Simulation summary

According to hybrid DFT (HSE06), InSbO4 (#65) has a computed smallest direct gap of 2.424 eV.
At the hybrid DFT (HSE06) level, Li2HfZr3N6 (#8) (external pressure of 2 GPa) shows a computed smallest direct gap of 2.886 eV.
According to DFT-LDA, C10H22Cl4Se2Sn (#15) has a computed smallest direct gap of 2.778 eV.
At the hybrid DFT (HSE06) level, CdGa4P4Se (R3m) shows a computed smallest direct gap of 2.175 eV.
At the DFT-LDA level, C18H4F4N4S4 (#2) shows a computed smallest direct gap of 1.509 eV.
According to hybrid DFT (HSE06), Na2LiWO3F3 (#146) has a computed smallest direct gap of 6.333 eV.
At the hybrid DFT (HSE06) level, CuCdHgGaS4 (I-4) (on the lattice of CuCdHgGaSe4) shows a computed smallest direct gap of 1.042 eV.
According to PBE0, HgPbS2 (P-4m2) has a computed smallest direct gap of 2.329 eV.
At the GW (G₀W₀@r2SCAN) level, Rb2SnCl4I2 (#139) shows a computed smallest direct gap of 3.656 eV and a median energy of the optical transitions of 10.46 eV.
According to mTASK, NaLiZnTe2 (#156) has a computed smallest direct gap of 2.367 eV.
At the hybrid DFT (HSE06) level, Mg5S3Te2 (Immm) shows a computed smallest direct gap of 0.976 eV.
At the hybrid DFT (HSE06) level, Pd3ZnO6 (#65) shows a computed smallest direct gap of 1.182 eV and a median energy of the optical transitions of 4.689 eV.
At the hybrid DFT (HSE06) level, In2CaF4 (#139) shows a computed smallest direct gap of 2.800 eV and a median energy of the optical transitions of 3.914 eV.
At the DFT (PBEsol) level, Zr4Rh4Sb3As (#215) shows a computed smallest direct gap of 1.261 eV.
At the vdW-DF-C09 level, SnGeBi4Te8 (#8) (ε_[010] = -1.5%, uniaxial) shows a computed smallest direct gap of 0.200 eV.
At the hybrid DFT (HSE06) level, WSe2 (#187) (+3.6% shear deformation between [11-20] and [1-100]) shows a computed smallest direct gap of 1.971 eV. In experiments on unstrained WSe2 (P63/mmc), the smallest direct gap is 1.62 eV (spectroscopic ellipsometry).
At the hybrid DFT (HSE06) level, Bi2O2Te (#139) shows a computed smallest direct gap of 1.674 eV.
At the LDA (VWN) level, ZrGeO4 (#65) shows a computed smallest direct gap of 1.290 eV.
At the hybrid DFT (HSE06) level, tetragonal scheelite LuNbO4 shows a computed smallest direct gap of 5.583 eV and a hole mass (harmonic mean over directions) of 2.035 m_e.
According to hybrid DFT (HSE06), CdZn3Se3Te (#160) has a computed smallest direct gap of 1.569 eV.
At the DFT (PBEsol) level, KInF3 (#148) shows a computed smallest direct gap of 3.123 eV.
According to DFT (r2SCAN), InGaP2 (#156) (biaxial ε_∥ = -0.75%, (0001) plane) has a computed smallest direct gap of 1.088 eV. Experiment gives unstrained InGaP2 (alloy, F-43m) a band gap of 1.9 eV (295 K).
At the evGW0@PBEsol level, Hf2SnGeO8 (#65) shows a computed smallest direct gap of 3.944 eV.
At the hybrid DFT (HSE06) level, ZrSiS4 (#88) shows a computed smallest direct gap of 1.920 eV and a hole mass (harmonic mean over directions) of 0.568 m_e.